alarsite (AlAsO4), +3% biaxial strain in the (0001) plane
functional: HSE03
calculated band gap: 5.32 eV

Si2N2O [Cmc21], +1% biaxial strain in the (100) plane
functional: HSE06@PBE
calculated band gap: 6.40 eV

Sc2AlN3 [C2/c, monoclinic]
functional: GLLB-SC
calculated band gap: 2.03 eV

rutile TiO2
functional: GW (G0W0@PBE)
calculated band gap: 3.16 eV
observed: band gap = 3.0 eV (rutile, direct)

La2RuAlO6 [R-3, rhombohedral], -1.5% uniaxial strain along [0001]
functional: r²SCAN
calculated band gap: 0.00 eV

Ba2InTaO6 [Fm-3m, cubic]
functional: GGA-PBEsol
calculated band gap: 4.27 eV

Y2ScInN4 [Pmmm], +2.25% shear strain between [100] and [010]
functional: r2SCANh
calculated band gap: 1.66 eV

TiZrO4 [I-4m2], on the lattice of HfZrO4
functional: PBE0
calculated band gap: 4.26 eV
observed: unstrained TiZrO4 (alloy, Pbcn): band gap = 3.65 eV (diffuse reflectance at room temperature)